Computed values

Within PET-OMAD-S (machine-learned potential), FeSeS [Pmn21] (+2.4% biaxial strain in the (100) plane) (remark: without LO-TO splitting) is found to have a highest zone-center phonon of 367 cm-1.
Within MACE-MPA-0 (machine-learned potential), zinc-blende GaAs [F-43m] (+1.5% biaxial strain in the (110) plane, other dimensions held) (remark: without LO-TO splitting) is found to have a highest zone-center phonon of 238 cm-1. As measured, unstrained GaAs (F-43m) has a highest zone-centre phonon of 267.5 cm⁻¹ (zone-centre TO phonon).
HgS2Zn [P3m1, #156] (1 GPa) was studied in Stillinger-Weber (force field) (remark: without LO-TO splitting), where its highest zone-center phonon equals 456 cm-1.
Within optB88-vdW, BiPtY [F-43m, #216] ([111] axis strained uniaxially by +1%) (remark: without LO-TO splitting) is found to have a highest zone-center phonon of 154 cm-1.
Within PET-OMat-S (machine-learned potential), ErSe2Tl [R-3m, #166] (remark: without LO-TO splitting) is found to have a highest zone-center phonon of 157 cm-1.
Within PBE, O3SrZr [R3m, #160] (remark: without LO-TO splitting) is found to have a highest zone-center phonon of 544 cm-1.
Within PBEsol, AlGaP2 [P-4m2, #115] ([001] axis strained uniaxially by +0.75%) (remark: without LO-TO splitting) is found to have a highest zone-center phonon of 431 cm-1.
B2NP [R3m, #160] ((0001) biaxial strain, ε = -2.4%) was studied in PET-OMAD-S (machine-learned potential) (remark: without LO-TO splitting), where its highest zone-center phonon equals 998 cm-1.
Within r2SCAN, Si2Th3 [P4/mbm, #127] ((100) biaxial strain, ε = -2%) (remark: without LO-TO splitting) is found to have a highest zone-center phonon of 339 cm-1.
InAuSb2 [P-4m2] was studied in PBEsol (remark: without LO-TO splitting), where its highest zone-center phonon equals 165 cm-1.
YLuAl2O6 [I-42m] was studied in SevenNet-l3i5 (machine-learned potential) (remark: without LO-TO splitting), where its highest zone-center phonon equals 757 cm-1.
Within PET-OMat-S (machine-learned potential), MgCoO2 [R-3m] (remark: without LO-TO splitting) is found to have a highest zone-center phonon of 542 cm-1.
Al2CuNi [P4/mmm, #123] ((001) biaxial strain, ε = +1.2%) was studied in MACE-MPA-0 (machine-learned potential) (remark: without LO-TO splitting), where its highest zone-center phonon equals 336 cm-1.
Within PBE, B2 AlRu [Pm-3m, #221] (remark: without LO-TO splitting) is found to have a highest zone-center phonon of 311 cm-1.
Al3Co [Pm-3m, #221] was studied in PBE (remark: without LO-TO splitting), where its highest zone-center phonon equals 406 cm-1.
MgTe6Zn5 [Cm, #8] was studied in MACE-MPA-0 (machine-learned potential) (remark: without LO-TO splitting), where its highest zone-center phonon equals 254 cm-1.
YAlN2 [P4/mmm] (on the lattice of ScAlN2) was studied in PBEsol (remark: without LO-TO splitting), where its highest zone-center phonon equals 779 cm-1.
Al2GaIn3Sb6 [P-4m2, #115] was studied in MACE-MPA-0 (machine-learned potential) (remark: without LO-TO splitting), where its highest zone-center phonon equals 283 cm-1.
Within LDA, HfN8Si5 [I-4, #82] (remark: without LO-TO splitting) is found to have a highest zone-center phonon of 974 cm-1.
In6P5As [Cm] was studied in GFN1-xTB (tight binding) (remark: without LO-TO splitting), where its highest zone-center phonon equals 455 cm-1.
Within PET-OMat-S (machine-learned potential), MnNi6Pt [P4/mmm, #123] (remark: without LO-TO splitting) is found to have a highest zone-center phonon of 272 cm-1.
Within GFN1-xTB (tight binding), zinc-blende BrCu (ε = +2% along [111], all other strain components zero) (remark: without LO-TO splitting) is found to have a highest zone-center phonon of 162 cm-1. Experiment gives unstrained BrCu (F-43m) a highest zone-centre phonon of 138 cm⁻¹ (single crystal, 80 K, Raman).
GeO6PbZn2 [R3, #146] was studied in PET-OMAD-S (machine-learned potential) (remark: without LO-TO splitting), where its highest zone-center phonon equals 634 cm-1.
Al2NP [P-6m2] was studied in PBE+D3(BJ) (remark: doubtful: it relaxed to a cell whose proportions differ from the given one's by over 8%; without LO-TO splitting), where its highest zone-center phonon equals 742 cm-1.
Within PBEsol, Se3Te [P4/mmm, #123] (ε = +1.6% along [001], all other strain components zero) (remark: without LO-TO splitting) is found to have a highest zone-center phonon of 166 cm-1.
KYHf2O6 [Amm2] was studied in MACE-MPA-0 (machine-learned potential) (remark: without LO-TO splitting), where its highest zone-center phonon equals 776 cm-1.
Pb4SnTe5 [C2/m, #12] was studied in GFN1-xTB (tight binding) (remark: without LO-TO splitting), where its highest zone-center phonon equals 177 cm-1.
Within rev-vdW-DF2, h-BN [P63/mmc, #194] ([11-20], [1-100] shear strain component = +0.75%) (remark: without LO-TO splitting) is found to have a highest zone-center phonon of 1351 cm-1. In experiments on unstrained BN (hexagonal, AA' stacking, P63/mmc), the highest zone-centre phonon is 1367 cm⁻¹ (infrared spectroscopy).
Within GFN1-xTB (tight binding), Bi3Te2Se [P3m1] (remark: without LO-TO splitting) is found to have a highest zone-center phonon of 198 cm-1.
MgAl2O4 spinel [Fd-3m] was studied in MACE-MPA-0 (machine-learned potential) (remark: without LO-TO splitting), where its highest zone-center phonon equals 729 cm-1. In experiments on MgAl2O4 (Fd-3m), the highest zone-centre phonon is 782 cm⁻¹ (cubic spinel, single crystal, Raman spectroscopy).
Within PET-OMAD-S (machine-learned potential), Mg2ZnO3 [P-3m1] (+1% uniaxial strain along [0001]) (remark: without LO-TO splitting) is found to have a highest zone-center phonon of 602 cm-1.
Within PBE, SrMnO3 [P63/mmc] (remark: without LO-TO splitting) is found to have a highest zone-center phonon of 667 cm-1. As measured, SrMnO3 (Pm-3m) has a highest zone-centre phonon of 508 cm⁻¹ (polycrystal, 95.8% dense, 80 K, Raman).